cristobalite-type BPO4 in I-4 | HSE06@PBE | calculated Eg: 9.6 eV
Ge2Sb2Te5 in Cm, uniaxial strain ∥ [010]: +1.2% | HSEsol | calculated Eg: 0.0 eV; vs observed: unstrained Ge2Sb2Te5 (amorphous): optical gap = 0.7 eV (Tauc gap, r = 2, approximate, Tauc plot)
TaNbO5 in P2/m | AM05 (remark: doubtful: the cells may differ in a second way, such as a distortion that only some of them made, so their differences needn't come from the stated change) | calculated Eg: 1.8 eV
W2Mo2GeSi7 in P4mm | PBEsol | calculated Eg: 0.0 eV
HfSi3O8 in R3m | PBE | calculated Eg: 5.3 eV
ordered Sn0.5Si0.5O2 in P2_1 | PBE | calculated Eg: 3.0 eV
Sr2HfPbO6 in Pmm2 | r2SCAN | calculated Eg: 1.2 eV
cubic KTaO3, uniaxial strain ∥ [111]: -3% | GW (G0W0 from PBE) | calculated Eg: 3.2 eV; vs observed: unstrained KTaO3 (cubic perovskite, Pm-3m): band gap = 3.57 eV (electroreflectance)
wurtzite BAs in P63mc, +2.4% biaxial strain in the (0001) plane | GFN1-xTB (tight binding) | calculated Eg: 2.3 eV; vs observed: unstrained BAs (F-43m): band gap = 1.8 eV (approximate value)
CsSnClI2 in Pmmm | LAK | calculated Eg: 2.1 eV
4H diamond (C), uniaxial strain ∥ [0001]: +0.8% | LDA | calculated Eg: 4.6 eV; vs observed: unstrained C (diamond, Fd-3m): band gap = 5.5 eV
InGa2AlO6 in R3, -3% biaxial strain in the (0001) plane | HSE06@PBE | calculated Eg: 4.6 eV
ordered Hf0.75Ti0.25O2 in I-42m | rVV10+U | calculated Eg: 3.6 eV
ordered W0.5Mo0.5S1.5Se0.5 in P3m1, biaxially strained by +1.5% in the (0001) plane | HSEsol | calculated Eg: 1.2 eV
ordered W0.25Mo0.75Te2 in P-6m2 | PBE | calculated Eg: 0.7 eV
BiIn2SbTe6, two-dimensional crystal, uniaxial strain of +1% parallel to the shortest primitive vector | PBEsol | calculated Eg: 0.0 eV